Simulation summary

Within MACE-MPA-0 (machine-learned potential), La2CdGeO6 (#123) (remark: without LO-TO splitting) is found to have a highest-frequency Γ mode without LO–TO splitting of 788 cm⁻¹.

Sc2GaAlSe6 (#8) was studied in SevenNet-l3i5+D3(BJ) (machine-learned potential) (remark: without LO-TO splitting), where its highest-frequency Γ mode without LO–TO splitting equals 318 cm⁻¹.

Within r2SCAN meta-GGA, wurtzite BP (-0.5% equibiaxial strain in (0001)) (remark: without LO-TO splitting) is found to have a highest-frequency Γ mode without LO–TO splitting of 827 cm⁻¹. In the lab, unstrained BP (zinc blende, F-43m) shows a highest zone-centre phonon of 794 cm⁻¹ (300 K, Raman scattering).

Within SevenNet-l3i5 (machine-learned potential), Sr2SnPbO6 (P4/mmm) (remark: without LO-TO splitting) is found to have a highest-frequency Γ mode without LO–TO splitting of 663 cm⁻¹.